First-principles data

[RPBE] wurtzite-stannite copper cadmium germanium sulfide (Pmn2₁, no. 31): lattice constant a = 7.868 Å, lattice constant b = 6.708 Å, lattice constant c = 6.425 Å [measured: a = 7.705 Å (powder X-ray diffraction, on the paper's own axes)]
[PBE0] cesium silver antimony chloride double perovskite: volume = 31.4 Å³/atom [measured: volume = 30.32 Å³/atom (213 K, diffraction)]